DFT results

Calculations on orthorhombic ordered W₀.₂₅Mo₀.₇₅ [#65] with GGA-PBEsol yield a cell volume per atom of 15 Å³ per atom.

Calculations on TiS2 [P42/nmc] (at 8 GPa) with LDA yield a cell volume per atom of 16 Å³ per atom. As measured, TiS2 (C2/m) at ambient pressure has a volume of 39.12 Å³/atom (diffraction).

With GGA-PBEsol, we obtain for MgCrO2 [R-3m] (remark: not the ground state) a cell volume per atom of 9 Å³ per atom.

Calculations on monoclinic TaIrO₄ (tantalum iridium oxide) [#14] (under 5 GPa) with MACE-MPA-0 (machine-learned potential) yield a cell volume per atom of 10 Å³ per atom.

Calculations on 4H-Cu [P63/mmc] (+1% uniaxial strain along [11-20]) with EAM (force field) yield a cell volume per atom of 12 Å³ per atom. Measurements on unstrained Cu (Fm-3m) find a volume of 11.60 Å³/atom (diffraction).

Calculations on monoclinic AlAs₄B₄Sb [#8] with CHGNet 0.3.0 (machine-learned potential) yield a cell volume per atom of 17 Å³ per atom.

Calculations on tetragonal potassium tetrafluoromanganate(II) (K₂MnF₄) [#139] (-0.75% strain applied along the [110] axis) with GGA-PBEsol yield a cell volume per atom of 16 Å³ per atom.

Calculations on trigonal ordered ZnS₀.₅Se₀.₅ [#156] (+0.5% (0001) biaxial strain) with GGA-PBE yield a cell volume per atom of 22 Å³ per atom.

Calculations on orthorhombic ordered Sn₀.₅Si₀.₅O₂ [#20] (+2% (001) biaxial strain) with MACE-MPA-0 (machine-learned potential) yield a cell volume per atom of 18 Å³ per atom.

With PBE+D3(BJ)-ATM, we obtain for rutile molybdenum dioxide a cell volume per atom of 11 Å³ per atom. Experimentally, it has a volume of 11.02 Å³/atom (diffraction).

With r2SCAN+rVV10, we obtain for AlN [P-6m2] a cell volume per atom of 12 Å³ per atom. As measured, AlN (P63mc) has a volume of 10.43 Å³/atom (diffraction).

Calculations on rhombohedral ordered ZnSe₀.₅Te₀.₅ [#160] with GGA-PBE yield a cell volume per atom of 27 Å³ per atom.

Calculations on monoclinic Y₃Sc₄N₇ (yttrium scandium nitride) [#12] (-3.6% (001) biaxial strain) with GGA-PBE yield a cell volume per atom of 12 Å³ per atom.

Calculations on hexagonal silica (SiO₂) [#182] with SevenNet-0+D3(BJ) (machine-learned potential) yield a cell volume per atom of 16 Å³ per atom. In the lab, SiO2 (P3221) shows a volume of 12.56 Å³/atom (diffraction).

With optB88-vdW, we obtain for NbWMoS6 [Cm] (+2% biaxial strain in the (100) plane) a cell volume per atom of 19 Å³ per atom.

Calculations on tetragonal CuZrWO₆ (copper zirconium tungsten oxide) [#102] (-1% (110) biaxial strain) with PET-OMat-S (machine-learned potential) yield a cell volume per atom of 12 Å³ per atom.

Calculations on cubic indium germanate (+1% (110) biaxial strain) with MACE-MPA-0 (machine-learned potential) yield a cell volume per atom of 11 Å³ per atom. When unstrained In2Ge2O7 (C2/m) is measured, the volume is 12.54 Å³/atom (diffraction).

Calculations on monoclinic CHf₃N₂ [#10] with r²SCAN yield a cell volume per atom of 12 Å³ per atom.

With PBE+D2, we obtain for Mg2CdZnO4 [P4mm] a cell volume per atom of 11 Å³ per atom.

Calculations on InAlAsSb [Pmm2] (-0.5% biaxial strain in the (001) plane) with PET-MAD-S 1.6 (machine-learned potential) yield a cell volume per atom of 29 Å³ per atom.

Calculations on rhombohedral ScBi₂FeO₆ (scandium bismuth iron oxide) [#146] (-0.5% (0001) biaxial strain) with GGA-PBE yield a cell volume per atom of 13 Å³ per atom.

With GGA-PBE, we obtain for tetragonal GeHfO₈Zr₂ [#115] (under 2.5 GPa) a cell volume per atom of 11 Å³ per atom.

With LDA, we obtain for cubic ordered InSe₀.₇₅S₀.₂₅ [#221] a cell volume per atom of 23 Å³ per atom.

With GGA-PBEsol, we obtain for SiSe2 [P3121] (+1% biaxial strain in the (0001) plane) a cell volume per atom of 25 Å³ per atom. As measured, unstrained SiSe2 (Ibam) has a volume of 28.25 Å³/atom (diffraction).

With PET-OMAD-S+D3(BJ) (machine-learned potential), we obtain for trigonal ordered MoS₀.₅Se₁.₅ [#164] a cell volume per atom of 18 Å³ per atom.

Calculations on monoclinic Pb₃ZrHf₂O₉ (lead zirconium hafnium oxide) [#8] with GGA-PBEsol yield a cell volume per atom of 14 Å³ per atom.

Calculations on monoclinic O₆Si₂Sn [#5] with PET-OMAD-S (machine-learned potential) yield a cell volume per atom of 14 Å³ per atom.

With GGA-PBE, we obtain for trigonal titanium dioxide (TiO₂) [#154] (+1.6% (0001) biaxial strain) a cell volume per atom of 20 Å³ per atom. In experiments on unstrained TiO2 (P42/mnm), the volume is 10.38 Å³/atom (diffraction).

With LDA, we obtain for ZnCl2 [I-42d] a cell volume per atom of 22 Å³ per atom. Experimentally, ZnCl2 (P21/c) has a volume of 25.33 Å³/atom (diffraction).

Calculations on rhombohedral ordered In₀.₅Ga₀.₅Se [#160] with PBEsol+D3(BJ) yield a cell volume per atom of 25 Å³ per atom.

With PET-OMat-S (machine-learned potential), we obtain for CrMnNi2As2 [P-62m] (+1.5% biaxial strain in the (0001) plane) a cell volume per atom of 13 Å³ per atom.

With MACE-MPA-0 (machine-learned potential), we obtain for tetragonal CoNiCu₂ intermetallic [#99] a cell volume per atom of 11 Å³ per atom.